Calculated properties

| crystal | symmetry | system | theory | mean atomic volume [Å3/atom] | measured |
|---|---|---|---|---|---|
| A-type Lu2O3 | - | - | PET-OMat-S (machine-learned potential) | 12.7 | Lu2O3 (I213): volume 14.02 Å³/atom (diffraction) |
| W2S3Se | P3m1 | - | rev-vdW-DF2 | 18.3 | - |
| LiCl | P63mc | - | PET-OMat-S (machine-learned potential) | 20.9 | LiCl (Fm-3m): volume 17.00 Å³/atom (diffraction) |
| GaCoTm | Pnma | - | PBE | 17.1 | - |
| AuCu2Sn | Amm2 | +1% biaxial strain in the (001) plane | PET-OMat-S (machine-learned potential) | 16.5 | - |
| Li5AuCl6 | R3 | -1.2% uniaxial strain along [0001] | PET-OMat-S (machine-learned potential) | 21.8 | - |
| Ir3Zr2Li3B | R3m | - | PET-OMat-S (machine-learned potential) | 14.2 | - |
| AlCu3Pd3Fe | P-4m2 | - | PBEsol | 13.0 | - |
| SnSi3C4 | P3m1 | +1.5% biaxial strain in the (0001) plane | GFN1-xTB (tight binding) | 12.0 | - |
| c-BN | - | -1.5% uniaxial strain along [111] | PBEsol | 5.8 | unstrained BN (F-43m): volume 5.91 Å³/atom (diffraction) |
| In4Se3S | Cm | +1.5% biaxial strain in the (100) plane | PBE+D3(BJ) | 29.1 | - |
| InGa2PAs2 | Imm2 | - | PBEsol | 23.5 | - |
| tetragonal InTe | I4/mcm | -2.25% uniaxial strain along [110] | PBE | 32.8 | unstrained InTe (Fm-3m): volume 29.22 Å³/atom (diffraction) |
| Lu4Ti3O12 | R-3 | -3% biaxial strain in the (0001) plane | PBEsol | 10.7 | - |
| CaCl2 | P42/mnm | - | PBE | 29.2 | CaCl2 (Pnnm): volume 28.09 Å³/atom (diffraction) |
| HfSe2 | P21/c | +2% biaxial strain in the (100) plane | r2SCAN | 24.0 | - |
| NbTaN2 | Imm2 | -2% biaxial strain in the (100) plane | PET-OMAD-S (machine-learned potential) | 10.4 | - |
| SnNbPb2O6 | Fm-3m | - | PBE | 14.1 | - |
| ZrSSe | P3m1 | - | PBE+D3(BJ) | 22.9 | - |
| GaInCu2Te4 | I-4 | - | LDA | 27.8 | - |
| Sc2InN3 | Immm | -2.4% uniaxial strain along [100] | SevenNet-l3i5 (machine-learned potential) | 11.9 | - |
| Nb4TaP5 | R-3m | - | PBE | 16.3 | - |
| GeSnC2 | R3m | +1.6% uniaxial strain along [0001] | PBE | 15.0 | - |
| InLiS2 | Pmmm | - | PET-OMAD-S (machine-learned potential) | 23.8 | InLiS2 (Pna21): volume 22.43 Å³/atom (diffraction) |